Calculated properties

r²SCAN run on CoVO(AsO4) (space group C2/c) finished: volumetric mass density = 4.69 g/cm³, decomposition energy (negative if stable) = 100 meV per atom, cohesion energy = 5.03 eV/atom
r²SCAN run on RuZn₃ (space group Pm3̄m) finished: magnetic moment = 0.00 μ_B/atom
r²SCAN run on VIrSi (space group Pnma), spin polarisation off finished: volumetric mass density = 11.01 g/cm³, cohesion energy = 6.20 eV/atom, DOS at EF = 0.31 per eV per atom
r²SCAN run on AcTaO₄ (space group C2/c) finished: volumetric mass density = 8.80 g/cm³, cohesion energy = 7.31 eV/atom
HSE run on SeOBr₂ (selenium oxydibromide) (space group P2₁2₁2₁) finished: computed Eg (direct) = 3.52 eV
r²SCAN run on TaW₆Ge (space group I4/mcm) finished: E_form = 0.21 eV/atom
r²SCAN run on ScPtSi (space group P6̄2m) finished: E_form = -1.16 eV/atom
r2SCAN+rVV10 run on EuIF (space group Pnma) finished: maximum local magnetic moment = 6.72 Bohr magnetons, magnetic polarization J = 1.03 T, magnetic energy difference ΔE = E_other − EFM (lowest-energy other order) = 1 meV per magnetic atom
r2SCAN+rVV10 run on PrBi₂O₄I (space group P4/mmm) finished: V/N = 19.1 Å³ per atom; vs measured: volume 18.94 Å³/atom (diffraction)
r²SCAN run on WN₂ (tungsten dinitride) (space group P6̄m2) finished: volumetric mass density = 12.32 g/cm³, decomposition energy (negative if stable) = 108 meV per atom, cohesion energy = 6.21 eV/atom; vs measured: WN2 (hexagonal): density 7700 kg/m³, or 7.7 g/cm³
r2SCAN+rVV10 run on Na2SiS3 (space group Cc) finished: computed E_gap = 2.60 eV
r²SCAN run on TaSeS (space group R3m) (remark: the magnetic order is undecided) finished: magnetic moment = 0.24 μ_B/atom
GGA-PBE run on Ta₂RuRhSb₂ (space group I4̄2d) finished: E_form = -0.29 eV/atom
r²SCAN run on LiFePt₂ (space group I4/mmm) finished: magnetic moment = 1.03 μ_B/atom
HSE run on CsAlCl₄ (caesium tetrachloroaluminate) (space group P4/n) finished: computed Eg (direct) = 7.04 eV
r2SCAN+U run on Mn₂UO₆ (space group P4₂/mnm) finished: V/N = 12.3 Å³ per atom
GGA-PBE run on YCr₂Ge₂ (space group I4/mmm) finished: maximum local magnetic moment = 2.33 Bohr magnetons, magnetic polarization J = 0.00 T, absolute DOS spin polarization at EF = 0.0 %, magnetic energy difference ΔE = E_other − EFM (lowest-energy other order) = -231 meV per magnetic atom
r2SCAN+rVV10 run on CsCl-type TlBr (space group Pm-3m) finished: volumetric mass density = 7.68 g/cm³, decomposition energy (negative if stable) = -204 meV per atom, cohesion energy = 2.87 eV/atom; vs measured: density 7.56 g/cm³ (CsCl type), cohesive energy 2.4 eV per atom
HSE run on NaI₇O₁₈ (space group P3) finished: computed E_gap = 4.00 eV
r2SCAN+U+rVV10 fit to orders, Monte Carlo run on K₂CrCl₄ (potassium tetrachlorochromate(II)) (space group Cmce) finished: Curie temperature TC by total-energy mapping = 160 K
HSE run on Cd(NH3)I2 (space group Cm) finished: computed E_gap = 3.10 eV
r²SCAN run on Ca₂VWO₆ (space group P2₁/c) finished: V/N = 11.5 Å³ per atom
HSE run on ZrTe (space group P-6m2) finished: computed E_gap = 0.00 eV
r2SCAN+rVV10 run on CsLiZnS₂ (space group P222) finished: V/N = 22.9 Å³ per atom
r2SCAN+rVV10 run on PbCu(OH)₄ (space group Pc) finished: V/N = 10.3 Å³ per atom
HSE run on Na₂Hg(CO₃)₂ (space group R3̄) finished: computed Eg (direct) = 3.98 eV, volumetric mass density = 4.59 g/cm³, decomposition energy (negative if stable) = 3 meV per atom
r²SCAN run on IrBeSi (space group Pnma) finished: computed E_gap = 0.00 eV
GGA-PBE run on Na₂PtH₆ (space group Fm3̄m) finished: volumetric mass density = 4.12 g/cm³, cohesion energy = 2.73 eV/atom
r2SCAN+rVV10 run on Ca2CuZn2P3 (space group P63/mmc) finished: volumetric mass density = 4.12 g/cm³, decomposition energy (negative if stable) = -1 meV per atom, cohesion energy = 3.73 eV/atom
HSE run on CsPaSe₃ (space group P6₃/mmc) finished: computed E_gap = 1.47 eV
r2SCAN+rVV10 run on Cu₂IO₆ (space group P2) finished: computed E_gap = 0.00 eV
GGA-PBE run on Pd₇Pt₂Pb (space group Cmmm) finished: volumetric mass density = 13.81 g/cm³, decomposition energy (negative if stable) = 26 meV per atom, cohesion energy = 4.10 eV/atom, DOS at EF = 1.57 per eV per atom